- cubic lutetium manganese oxide Lu$_{2}$Mn$_{2}$O$_{7}$ [Fd$\bar{3}$m, cubic]: HSE06 hybrid DFT largest atomic moment 2.68 μB, magnetisation 0.60 T, lead of parallel spins over the best other order 6 meV per magnetic atom; vs observed: saturation moment per atom = 0.4727 μB (powder, 5 K, magnetization versus field)
- CaYMn4Ge4 [P4/mmm]: r2SCAN meta-GGA volume 18.5 Å³/atom
- orthorhombic SiSe [Cmc2$_{1}$, orthorhombic]: r2SCAN+rVV10 volume 24.4 Å³/atom
- BeSnN2 [I-42d]: HSE06 hybrid DFT calculated least direct gap 2.45 eV, calculated band gap with spin-orbit coupling 2.44 eV